Calculated properties

Q: What does r2SCAN meta-GGA give for a random alloy of Ti1.5Zr0.5InN [P63/mmc]?
A: The volume is 15.2 Å³/atom.

Task: estimate the r2SCAN meta-GGA result for Te2O5 [P21].
Answer: volume 14.2 Å³/atom
In the lab, it shows a volume of 13.85 Å³/atom (diffraction).